Calculated properties

trirutile cobalt tantalate by DFT (PBEsol) → average volume per atom 11.3 Å^3/atom; vs measured: volume 11.43 Å³/atom (diffraction)
BaSn2S5 (space group No. 56), on the r2SCAN+rVV10 structure by HSE06 hybrid DFT → theoretical energy band gap 2.51 eV; vs measured: BaSn2S5 (orthorhombic): band gap 2.35 eV (single crystal, approximate value)
gamma′-tetrairon nitride (space group No. 221) by rev-vdW-DF2 → spin moment per Fe atom 2.96 Bohr magnetons; vs measured: ordered moment 3 μB (for Fe, corner site, approximate)
AlB2-type zirconium diboride by r2SCAN+D4 → heat of formation -1.10 eV per atom; vs measured: formation enthalpy -320.6 kJ/mol (298 K)
La2O2Te (space group I4/mmm) by HSE06 hybrid DFT → average volume per atom 22.3 Å^3/atom; vs measured: volume 22.26 Å³/atom (diffraction)
ceria (CeO2) (space group Fm-3m) by r2SCANh → modulus of elasticity in shear (isotropic) 81.5 GPa, polycrystalline elastic modulus E 216 GPa, aggregate Poisson's ratio 0.323, second-order elastic constant C11 388 GPa, second-order elastic constant C12 110 GPa, second-order elastic constant C13 110 GPa; vs measured: shear modulus 82.7 GPa (cubic fluorite, ceramic, ultrasonic shear sound speed and XRD density), Young's modulus 200 GPa (ceramic, 297 K), Poisson's ratio 0.3 (fluorite, 298 K), C11 403 GPa (Brillouin scattering), C12 105 GPa (fluorite, single crystal, 298 K)
Ca(OH)2 (space group P-3m1) by AM05 → average volume per atom 10.9 Å^3/atom; vs measured: volume 10.96 Å³/atom (298 K, diffraction)
ZnB12O14(OH)10 (space group No. 14) by PBE0 → theoretical Eg (direct) 8.66 eV
Hg7InS6Cl5 (space group P-1) by vdW-DF2 → heat of formation -0.43 eV per atom
calcium metaniobate (space group No. 60) by B3LYP → average volume per atom 13.0 Å^3/atom; vs measured: volume 12.41 Å³/atom (diffraction)
C14 GdRu2 by vdW-DF3-opt2 → average volume per atom 17.7 Å^3/atom
α-copper gallium oxide by MS2 → average volume per atom 10.9 Å^3/atom; vs measured: volume 11.32 Å³/atom (diffraction)
hcp cadmium metal (space group No. 194) by rev-vdW-DF2 → modulus of elasticity in shear (isotropic) 16.4 GPa, polycrystalline elastic modulus E 44.1 GPa, aggregate Poisson's ratio 0.347, second-order elastic constant C11 93.0 GPa, second-order elastic constant C12 50.9 GPa, second-order elastic constant C13 33.7 GPa; vs measured: shear modulus 24.8 GPa (hcp), Young's modulus 63 GPa, Poisson's ratio 0.3 (polycrystal, 295 K), C11 116 GPa (hcp, single crystal), C12 39.5 GPa (hexagonal, single crystal, 300 K), C13 40.1 GPa (hcp, single crystal, 298 K)
pyrochlore Sn2Ta2O7 by MS2 → average volume per atom 13.6 Å^3/atom; vs measured: volume 13.08 Å³/atom (diffraction)
B2 cesium bromide by AM05 → bulk modulus B0 12 GPa; vs measured: bulk modulus 15.7 GPa (B2 (CsCl-type))
boron suboxide (space group No. 166) by AM05 → second-order elastic constant C33 464 GPa, second-order elastic constant C44 178 GPa, second-order elastic constant C66 231 GPa